[DFT-PBEsol] Fe6GaSi (P-6m2): average volume per atom = 11 Å³ per atom
[DFT-HSE06] BaSr2MgTe4 (Cmmm, No. 65), P2/m configuration, 62% heteroatomic pairs: average volume per atom = 36 Å³ per atom
[HSE06+D3] ZrSe3 (P21/m, No. 11), uniaxial strain ∥ [001]: +1.6%: average volume per atom = 24 Å³ per atom [measured: unstrained ZrSe3 (P21/m): volume = 23.74 Å³/atom (diffraction)]
[DFT-PBEsol] HfTi2Cu4Si4 (Imm2), -0.5% biaxial strain in the (010) plane: average volume per atom = 14 Å³ per atom
[PET-OMat-S (machine-learned potential)] MnFe8Co3Pd4 (P4mm): average volume per atom = 13 Å³ per atom
[r²SCAN+rVV10] C (R-3m, No. 166), uniaxial strain ∥ [0001]: +1%: average volume per atom = 9 Å³ per atom [measured: unstrained C (Fd-3m): volume = 5.67 Å³/atom (323 K, diffraction)]
[PET-OMAD-S (machine-learned potential)] H4Hg2N2BrCl (Pmm2), -1.2% biaxial strain in the (001) plane: average volume per atom = 15 Å³ per atom
[r²SCAN+D4] CdHg2S2Se (R3m, No. 160), under biaxial strain of -2.25% in the (0001) plane: average volume per atom = 26 Å³ per atom